{"compound": "PdPt4Ni3", "space_group": "P4mm", "method": "EAM (force field)", "volume [Å³/atom]": 13}
{"compound": "BaSrTi₂O₆", "space_group": "P4/mmm", "system": "at 3 GPa", "method": "DFT-PBE", "volume [Å³/atom]": 12}
{"compound": "NaAlSi", "space_group": "P4/nmm", "system": "-0.5% biaxial strain in the (110) plane", "method": "DFT (LDA)", "volume [Å³/atom]": 20, "measured": "unstrained NaAlSi (P4/nmm): volume 21.03 Å³/atom (diffraction)"}
{"compound": "rocksalt GeSe", "system": "at 0.5 GPa", "method": "WC", "volume [Å³/atom]": 21, "measured": "GeSe (Pnma) at ambient pressure: volume 22.91 Å³/atom (diffraction)"}
{"compound": "wurtzite SiC", "system": "+2% biaxial strain in the (11-20) plane", "method": "MEAM (force field)", "volume [Å³/atom]": 11, "measured": "unstrained SiC (P63mc): volume 10.34 Å³/atom (diffraction)"}
{"compound": "Sr₂PbSnO₆", "space_group": "Fm-3m", "method": "DFT-PBEsol", "volume [Å³/atom]": 14}
{"compound": "Ag₅CuSn₂", "space_group": "Pmm2", "method": "DFT-PBE", "volume [Å³/atom]": 19}
{"compound": "TaTiC₂", "space_group": "P4/mmm", "method": "PET-OMat-S (machine-learned potential)", "volume [Å³/atom]": 11}